r²SCAN+SOC gives SmIrPt (space group Imma, no. 74) (using the LaIrPt cell parameters) a density of states within about 0.2 eV of the Fermi level of 1.305 states/eV per atom, a largest spin moment on one atom of 5.259 μB and a largest orbital moment on one atom, in size of 0.631 μB. TM predicts that Ti2TaBi (space group P4/mmm) has a density of states within about 0.2 eV of the Fermi level of 0.778 states/eV per atom and a mean Fermi velocity of 3.291 10⁵ m/s. PBEsol predicts that Y$_{2}$CuAu (space group Fm$\bar{3}$m, no. 225) has a density of states within about 0.2 eV of the Fermi level of 0.563 states/eV per atom, a mean Fermi velocity of 4.340 10⁵ m/s, a shear modulus (Hill average) of 35.56 GPa, a Young's modulus (Hill average) of 94.08 GPa, an elastic constant C11 of 129.9 GPa and an elastic constant C12 of 67.69 GPa. r²SCAN+D3(BJ)-ATM predicts that AuAg$_{3}$ (space group I4/mmm, no. 139) (-2% (001) biaxial strain) has a density of states within about 0.2 eV of the Fermi level of 0.245 states/eV per atom, a mean Fermi velocity of 13.63 10⁵ m/s, an energy relative to the unstrained cell of 4.907 meV/atom and a mean in-plane stress, positive in tension of -2.276 GPa. r²SCAN predicts that La2CoGaSb (space group P4/mmm) has a density of states within about 0.2 eV of the Fermi level of 0.424 states/eV per atom. LDA gives La$_{2}$AsSe (space group P4/mmm, no. 123) a density of states within about 0.2 eV of the Fermi level of 0.339 states/eV per atom, a mean Fermi velocity of 7.574 10⁵ m/s, a shear modulus (Hill average) of 45.34 GPa, a Young's modulus (Hill average) of 114.7 GPa, an elastic constant C11 of 137.1 GPa and an elastic constant C12 of 83.47 GPa. MS-PBEl predicts that FePtRhGe (space group F$\bar{4}$3m, no. 216) has a density of states within about 0.2 eV of the Fermi level of 0.942 states/eV per atom, a mean Fermi velocity of 3.116 10⁵ m/s, a spin polarisation near the Fermi level of -27.14 % and a largest spin moment on one atom of 3.054 μB. HSE06 gives Ca$_{2}$BiSb$_{2}$ (space group Immm, no. 71) a density of states within about 0.2 eV of the Fermi level of 0.348 states/eV per atom. r²SCAN gives Ni$_{3}$Sn$_{4}$ (space group C2/m, no. 12) (under +3.6% shear between [010] and [100]) a density of states within about 0.2 eV of the Fermi level of 0.394 states/eV per atom, an energy relative to the unstrained cell of 3.801 meV/atom and a shear stress of 1.876 GPa. LDA gives NiPt$_{5}$Fe$_{2}$ (space group I4/mmm, no. 139) (ε$_{biax}$ = -3.6% in the (001) plane, all other strains zero) a density of states within about 0.2 eV of the Fermi level of 1.184 states/eV per atom, a spin polarisation near the Fermi level of -56.21 % and a largest spin moment on one atom of 2.897 μB. Experiment gives NiAl (Pm-3m) a shear modulus of 70 GPa (single crystal, aggregate average of measured single-crystal constants). Experiment gives NiAl (B2, Pm-3m) a Young's modulus of 206 GPa. Experiment gives NiAl (Pm-3m) a Poisson's ratio of 0.318 (ultrasonic pulse-echo). r²SCAN gives nickel monoaluminide (space group C2/m, no. 12) a density of states within about 0.2 eV of the Fermi level of 0.361 states/eV per atom, a mean Fermi velocity of 5.008 10⁵ m/s, a shear modulus (Hill average) of 82.42 GPa, a Young's modulus (Hill average) of 212.6 GPa, an energy relative to the CsCl type structure of 92.10 meV/atom and a Poisson's ratio (Hill average) of 0.290. TM gives CoNi$_{7}$ (space group Fm$\bar{3}$m, no. 225) (remark: doubtful) a density of states within about 0.2 eV of the Fermi level of 1.234 states/eV per atom. r²SCAN predicts that TaGe (space group I4$_{1}$md, no. 109) has a density of states within about 0.2 eV of the Fermi level of 0.836 states/eV per atom and a mean Fermi velocity of 2.296 10⁵ m/s. MS-PBEl predicts that PdPtTe$_{2}$ (space group Pmmm, no. 47) has a density of states within about 0.2 eV of the Fermi level of 0.135 states/eV per atom. PBEsol predicts that ZrTiNi$_{2}$Ge$_{4}$ (space group P4mm, no. 99) (under 15 GPa pressure) has a density of states within about 0.2 eV of the Fermi level of 0.640 states/eV per atom. HSE06 gives Hf$_{5}$BN$_{4}$ (space group I4/m, no. 87) a density of states within about 0.2 eV of the Fermi level of 0.212 states/eV per atom. LAK gives Sc$_{4}$As$_{3}$S (space group Cmmm, no. 65) (using the Sc$_{4}$As$_{3}$Se cell parameters) a density of states within about 0.2 eV of the Fermi level of 0.242 states/eV per atom. HSE06 predicts that Mg$_{2}$AgZn$_{2}$Hg (space group C2/m, no. 12) (ε$_{biax}$ = +2.25% in the (001) plane, all other strains zero) has a density of states within about 0.2 eV of the Fermi level of 0.244 states/eV per atom and a mean in-plane stress, positive in tension of 3.303 GPa. PBEsol predicts that SrAu$_{3}$ (space group R$\bar{3}$m, no. 166) (using the SrZn$_{3}$ cell parameters) has a density of states within about 0.2 eV of the Fermi level of 0.261 states/eV per atom, a mean Fermi velocity of 7.733 10⁵ m/s, a Drude plasma energy (mean over directions) of 4.645 eV, a Drude plasma energy (in the basal plane) of 5.331 eV, a Drude plasma energy (along c) of 2.808 eV and a resistivity times mean free path, ρλ (mean over directions) of 20.58 10⁻¹⁶ Ω m². SG4 predicts that Au$_{2}$PtIn (space group I4/mmm, no. 139) has a density of states within about 0.2 eV of the Fermi level of 0.370 states/eV per atom and a mean Fermi velocity of 9.103 10⁵ m/s. r²SCAN predicts that Zr$_{3}$Sb (space group Pm$\bar{3}$m, no. 221) (using the Ti$_{3}$Sb cell parameters) has a density of states within about 0.2 eV of the Fermi level of 1.179 states/eV per atom, a mean Fermi velocity of 3.958 10⁵ m/s, a Drude plasma energy (mean over directions) of 6.037 eV and a resistivity times mean free path, ρλ (mean over directions) of 6.636 10⁻¹⁶ Ω m². N12 predicts that Al$_{4}$BAs$_{3}$Bi$_{2}$ (space group R3m, no. 160) has a density of states within about 0.2 eV of the Fermi level of 0.062 states/eV per atom. AM05 predicts that ZrIrZnIn (space group F$\bar{4}$3m, no. 216) has a density of states within about 0.2 eV of the Fermi level of 0.220 states/eV per atom and a mean Fermi velocity of 2.686 10⁵ m/s. HSE06 predicts that CaCu$_{4}$In (space group F$\bar{4}$3m, no. 216) ([001] axis strained uniaxially by +1.5%) has a density of states within about 0.2 eV of the Fermi level of 0.392 states/eV per atom, an energy relative to the unstrained cell of 0.965 meV/atom and a uniaxial stress, positive in tension of 1.267 GPa. r²SCAN gives Hf$_{2}$AlSi$_{2}$ (space group Immm, no. 71) (ε$_{biax}$ = +1.6% in the (010) plane, all other strains zero) a density of states within about 0.2 eV of the Fermi level of 0.404 states/eV per atom, an energy relative to the unstrained cell of 9.466 meV/atom and a mean in-plane stress, positive in tension of 5.457 GPa. HISS gives Ti$_{6}$AgAl (space group P$\bar{6}$m2, no. 187) (remark: doubtful: the average over energy may be far from the value at the Fermi level itself, and can even change the other way) a density of states within about 0.2 eV of the Fermi level of 0.984 states/eV per atom. PBEsol predicts that MgHfZnGa (space group Pmmm) (+1.5% biaxial strain in the (010) plane) has a density of states within about 0.2 eV of the Fermi level of 0.339 states/eV per atom, a mean Fermi velocity of 6.225 10⁵ m/s, an energy relative to the unstrained cell of 4.260 meV/atom and a mean in-plane stress, positive in tension of 2.595 GPa. HSE06 predicts that Mg$_{4}$NiRh (space group Cmmm, no. 65) (-3% (010) biaxial strain) has a density of states within about 0.2 eV of the Fermi level of 0.230 states/eV per atom, an energy relative to the unstrained cell of 13.34 meV/atom and a mean in-plane stress, positive in tension of -4.567 GPa. LDA predicts that Ti$_{2}$TaAl$_{3}$ (space group P2/m, no. 10) has a density of states within about 0.2 eV of the Fermi level of 0.681 states/eV per atom. LDA predicts that AuZn (space group Pm$\bar{3}$m, no. 221) (using the AuCu cell parameters) has a density of states within about 0.2 eV of the Fermi level of 0.224 states/eV per atom and a mean Fermi velocity of 15.40 10⁵ m/s. MGGAC gives ZrAgPdAu (space group Pmmm) a density of states within about 0.2 eV of the Fermi level of 0.683 states/eV per atom and a mean Fermi velocity of 4.441 10⁵ m/s. LDA gives Sc2SbBi (space group P63/mmc) (+1.5% biaxial strain in the (0001) plane) a density of states within about 0.2 eV of the Fermi level of 0.242 states/eV per atom, an energy relative to the unstrained cell of 3.676 meV/atom and a mean in-plane stress, positive in tension of 1.510 GPa.